First-principles data

PET-OMat-S (machine-learned potential) predicts that ordered Ge0.5Si2.5N4 (space group R-3m, no. 166) has an elastic constant C44 of 207.1 GPa. r2SCAN gives Ba2 O6 Pb1 Zr1 (space group I4/m, no. 87) a lattice constant a of 5.984 Å, a lattice constant c of 8.522 Å, a density of 7.282 g/cm³ and a mean distance to the nearest neighbour of 2.247 Å. rVV10 predicts that BAs (space group Fmm2) has a volume of 19.4 Å³ per atom. Experiment gives BAs (F-43m) a volume of 13.63 Å³/atom (diffraction). PET-MAD-S 1.6 (machine-learned potential) predicts that ordered In0.75Ga0.25P0.25Sb0.75 (space group Amm2, no. 38) (remark: without LO-TO splitting) has a highest zone-center phonon of 290 cm⁻¹. MACE-MPA-0 (machine-learned potential) gives Ag1 Al6 Au1 Hf4 (space group C2/m, no. 12) (-1% biaxial strain parallel to (001)) an energy relative to the unstrained cell of 3.215 meV/atom and a mean in-plane stress, positive in tension of -2.962 GPa. PBEsol gives Cd6 S5 Se1 (space group P3m1, no. 156) (+1.6% biaxial strain parallel to (10-10)) a hole mass (harmonic mean over directions) of 0.331 m_e, an energy relative to the unstrained cell of 2.969 meV/atom and a mean in-plane stress, positive in tension of 1.280 GPa. Tersoff (force field) gives Si5Ge3 (space group P-43m) (-3% biaxial strain in the (110) plane, other dimensions held) an energy relative to the unstrained cell of 28.00 meV/atom and a mean in-plane stress, positive in tension of -7.567 GPa. LDA predicts that Sn2SiGe3 (space group P3m1) has a formation energy of 0.08 eV per atom. MEAM (force field) gives rock-salt TiN (space group Fm-3m) (+1% uniaxial strain along [111]) a lowest optical phonon at the zone centre (negative if imaginary) of 465.6 cm⁻¹. optB86b-vdW predicts that C1 Ge3 (space group P21/m, no. 11) has a computed band gap of 0.00 eV. PBE predicts that ordered SrHf0.5Zr0.5O3 (space group Amm2, no. 38) has a formation energy of -3.33 eV per atom. SevenNet-l3i5 (machine-learned potential) predicts that Hf1 Mo1 N2 (space group C2/m, no. 12) has a volume of 11.2 Å³ per atom.